Calculated properties

Task: estimate the LDA result for TiCoCuAl(110) (space group #25) (4.4 Å film).
Answer: density of states within about 0.2 eV of the Fermi level 1.019 states/eV per atom

Task: estimate the PBE result for cobalt disilicide(11-20) (space group #164) (5.6 Å film).
Answer: mean distance to the nearest neighbour 2.250 Å, distance between the film's outermost nuclei 4.026 Å and shortest distance between two atoms 2.211 Å

Q: What does MACE-MPA-0 (machine-learned potential) give for ordered Mg0.5Zn0.5Te0.25Se0.75 (space group #160)?
A: The shear modulus (Hill average) is 18.34 GPa, the Young's modulus (Hill average) is 48.43 GPa, the elastic constant C11 is 72.18 GPa, the elastic constant C12 is 31.45 GPa, the elastic constant C13 is 27.27 GPa and the elastic constant C33 is 88.90 GPa.

Task: estimate the PBEsol result for ordered Ba0.5Sr0.5Zr0.5Ti0.5O3 (space group #25).
Answer: electron effective mass 0.62 electron masses

Task: estimate the PBE result for substitutional barium on the potassium site (Ba_K) (site 1 of 2) in KAuC2N2 (space group #148) (1 in 6).
Answer: lattice constant a 7.579 Å, lattice constant c 26.02 Å, mean distance from the doped site to its 6 nearest neighbours 2.825 Å and change in volume per atom -0.609 %

Task: estimate the LDA result for a neutral aluminum antisite on the gallium site (Al_Ga) in ordered Ga0.4Al0.6 (space group #71) (35-atom cell, Al-rich).
Answer: formation energy 0.02 eV

Task: estimate the PBE result for YCd2 (space group #191).
Answer: density of states within about 0.2 eV of the Fermi level 0.727 states/eV per atom and mean Fermi velocity 5.298 10⁵ m/s

Task: estimate the r2SCAN result for Zn2ScInAl2O8 (space group #12).
Answer: hole mass (harmonic mean over directions) 1.530 m_e and energy of mixing from ZnScAlO4 and ZnInAlO4 in the Imma structure 5.587 meV/atom

Task: estimate the PW91 result for RhIrO4(010) (space group #65) (9.7 Å film).
Answer: work function 6.30 eV

Task: estimate the revTPSS result for a 2D sheet of lead monosulfide.
Answer: electron effective mass 0.16 electron masses

Q: What does r2SCAN give for substitutional phosphorus on the germanium site (P_Ge) (next to 4 Si) in Si7C3Ge4 (space group #160) (8.33% P)?
A: The density of states within about 0.4 eV of the Fermi level is 0.132 states/eV per atom.

Experiment gives MgTi2O5 (Cmcm) a = 3.745, b = 9.749, c = 9.991 Å (powder XRD, on the paper's own axes) and a density of 3.66 g/cm³ (theoretical full density).
Task: estimate the LDA result for pseudobrookite magnesium dititanate.
Answer: lattice constant a 3.700 Å, lattice constant b 9.622 Å, lattice constant c 9.884 Å, density 3.776 g/cm³, mean distance to the nearest neighbour 1.873 Å and mean distance from Ti to its 6 nearest neighbours 1.955 Å

Q: What does PBEsol give for Al substituting for Si (site 2 of 2) in 6R-CaSi2 (space group R-3m) (1 in 16)?
A: The density of states within about 0.4 eV of the Fermi level is 0.232 states/eV per atom.

Task: estimate the PBE result for a neutral germanium antisite on the silicon site (Ge_Si) in ordered Ge0.75Si0.25 (space group #166) (72-atom cell).
Answer: mean outward shift of the defect site's first shell of neighbours 0.044 Å and largest shift of a host atom 0.046 Å

Q: What does PBE give for TiVO4(100) (space group #31) (5.8 Å film)?
A: The magnetic moment is 0.17 μB per atom.

Q: What does r2SCAN+D3(BJ) give for a sheet of ZrSn3Se8 (space group P-3m1) (1 layer)?
A: The ionization energy is 6.36 eV.